Calculations on KScTi$_2$O$_6$ (potassium scandium titanium oxide) [Pmm2, no. 25] with LDA yield a formation energy per atom of -3.36 eV per atom.
With PBEsol, we obtain for La$_2$ZnZrO$_6$ (lanthanum zinc zirconium oxide) [R-3, no. 148] a formation energy per atom of -3.11 eV per atom.
With SevenNet-l3i5 (machine-learned potential), we obtain for HfGeO4 [Cmmm] a G$_{VRH}$ of 107.5 GPa, a Young's modulus (Voigt–Reuss–Hill average) of 275.6 GPa, a Poisson's ratio from the Hill-averaged bulk and shear moduli of 0.282, a longitudinal wave velocity of the polycrystalline aggregate of 6.748 km s⁻¹, a polycrystalline shear wave velocity of 3.720 km s⁻¹ and a Debye temperature derived from elastic moduli of 551.3 K.
With PBE, we obtain for Ba$_2$PbTi$_3$O$_9$ (barium lead titanium oxide) [P4/mmm, no. 123] (with the lattice vectors of Ba$_2$PbHf$_3$O$_9$) a mean nearest-neighbour distance of 2.260 Å and a mean Ti-site bond distance (CN = 6) of 2.099 Å.
With revPBE, we obtain for CGePb$_2$ [R3m, no. 160] (with the lattice vectors of Sn$_2$CGe) an electronic density of states near the Fermi level (within about 0.2 eV) of 0.214 states/eV per atom and an avg. Fermi velocity v$_F$ of 5.522 10⁵ m/s.
With LDA, we obtain for B20 NiSi [P2$_1$3, no. 198] a bulk elastic modulus of 218 GPa. In experiments on it, the bulk modulus is 161 GPa (powder, diamond anvil cell XRD at room temperature).
Calculations on Zr$_2$N (zirconium nitride) [P4$_2$/mnm, no. 136] (under biaxial strain of -3% in the (001) plane) with PBEsol yield an electronic density of states near the Fermi level (within about 0.2 eV) of 0.539 states/eV per atom, a strain energy of 36.36 meV atom⁻¹ and a ⟨σ$_∥$⟩ (tension positive) of -12.55 GPa.
With PBEsol, we obtain for cubic FeLaO$_3$ an electronic density of states near the Fermi level (within about 0.2 eV) of 0.428 states/eV per atom, a near-E$_F$ spin polarization of -50.49 % and a largest local spin magnetic moment μ$_{spin}$ of 2.688 μ_B. In the lab, FeLaO3 (orthorhombic perovskite, Pnma) shows an ordered moment of 4.6 μB (for Fe).
Calculations on CdZnO2 [Cm] (Cm order with 44% unlike pairs) with LAK yield a calculated band gap E$_g$ of 0.51 eV.
With PET-OMAD-S (machine-learned potential), we obtain for Sc$_4$GaN$_5$ (scandium gallium nitride) [C2/m, no. 12] (remark: without LO-TO splitting) a highest phonon wavenumber at q = 0 (without LO–TO splitting) of 626 cm⁻¹.
Calculations on La$_3$Ir$_8$Ag intermetallic [R3m, no. 160] with PBEsol yield a formation energy per atom of -0.45 eV per atom.
With MACE-MPA-0 (machine-learned potential), we obtain for Hg$_3$P$_2$ (mercury phosphide) [Pn-3m, no. 224] a longitudinal wave velocity of the polycrystalline aggregate of 2.753 km s⁻¹, a polycrystalline shear wave velocity of 1.200 km s⁻¹ and a Debye temperature derived from elastic moduli of 136.9 K.
Calculations on Br$_{10}$K$_3$Mo$_2$O [I4/mmm, no. 139] with PBEsol yield a largest local spin magnetic moment μ$_{spin}$ of 1.225 μ_B.
With vdW-DF-cx, we obtain for LaYSc$_2$O$_6$ (lanthanum yttrium scandium oxide) [Cm, no. 8] (under biaxial strain of +2% in the (001) plane) a calculated E$_g$ (direct) of 3.601 eV.
Calculations on Y$_3$Sc$_4$N$_7$ (yttrium scandium nitride) [C2/m, no. 12] (under biaxial strain of -2.4% in the (001) plane) with PET-OMat-S+D3(BJ) (machine-learned potential) yield a strain energy of 19.65 meV atom⁻¹ and a ⟨σ$_∥$⟩ (tension positive) of -10.91 GPa.
With HSE06@PBE, we obtain for Ba$_3$O$_2$Te [I4/mmm, no. 139] a calculated band gap E$_g$ of 2.09 eV.
With PBE, we obtain for SrBi$_2$O$_6$ (strontium bismuth oxide) [P-31m, no. 162] a calculated E$_g$ (direct) of 1.648 eV.
Calculations on Ni$_2$Fe$_3$ intermetallic [Immm, no. 71] with MACE-MPA-0 (machine-learned potential) yield a cell volume per atom of 11.5 Å³/atom.
With MACE-MPA-0+D3(BJ) (machine-learned potential), we obtain for AsB$_4$N$_3$ [P-6m2, no. 187] a formation energy per atom of 0.13 eV per atom.
Calculations on Ge$_4$Si$_3$Sn [P3m1, no. 156] with SevenNet-0 (machine-learned potential) yield a formation energy per atom of 0.04 eV per atom.
Calculations on In$_3$GaN$_4$ (indium gallium nitride) [Pm, no. 6] (+1.5% biaxial (001) strain at constant perpendicular cell length) with CHGNet 0.3.0+D3(BJ) (machine-learned potential) yield a strain energy of 4.896 meV atom⁻¹ and a ⟨σ$_∥$⟩ (tension positive) of 3.463 GPa.
With Stillinger-Weber (force field), we obtain for Hg$_4$SeTe$_3$ [P-43m, no. 215] (-1.2% uniaxial strain parallel to [111]) a lowest q = 0 optical phonon frequency ν$_{opt}$ (minus sign if imaginary) of 53.22 cm⁻¹.
Calculations on Sr$_2$CrN$_3$ (strontium chromium nitride) [P-1, no. 2] (at p = 6 GPa) with MS2 yield a conduction-band effective mass of 1.06 mₑ.
Calculations on ZrNi$_2$ intermetallic [Fd-3m, no. 227] (at p = 6 GPa) with PBEsol yield a cell volume per atom of 13.1 Å³/atom. Experiment gives ZrNi2 (Fd-3m) at ambient pressure a volume of 13.84 Å³/atom (diffraction).